Calculations on ScGe2SbTe5 [#156] with rev-vdW-DF2 yield a lattice parameter a of 4.216 Å, a c of 17.03 Å, a calculated density of 6.018 g/cm3 and a ⟨dNN⟩ of 2.930 Å.
With PBEsol, we obtain for lanthanum oxide [#191] (+2% biaxial strain in the (0001) plane, other dimensions held) a strain energy per atom of 9.890 meV/atom and a mean biaxial stress (tension positive) of 3.631 GPa.
Calculations on α-alane (aluminum hydride) (-2.4% biaxial strain in the (0001) plane) with PBE (remark: without LO-TO splitting) yield an ω_max(Γ) of 1974 cm⁻¹.
Calculations on ordered AgCl0.6Br0.4 [#71] with PBE+rVV10L+U yield a calculated Eg (direct) of 0.833 eV.
Calculations on Co3NiSi8 [Cmmm] with PBE yield a cell volume per atom of 12.9 Å3/atom.
With PBE0, we obtain for ordered Mg0.25Cd0.5Zn0.25O [#156] a calculated Eg (direct) of 2.228 eV.
With PET-OMAD-S (machine-learned potential), we obtain for In6P5Sb [#8] (+0.5% uniaxial strain along [100]) a strain energy per atom of 0.105 meV/atom and an axial stress under uniaxial loading (tensile positive) of 0.260 GPa.
Calculations on rock-salt GaN [Fm-3m] with MS2 yield a cell volume per atom of 9.5 Å3/atom. Measurements on GaN (P63mc) find a volume of 11.52 Å³/atom (diffraction).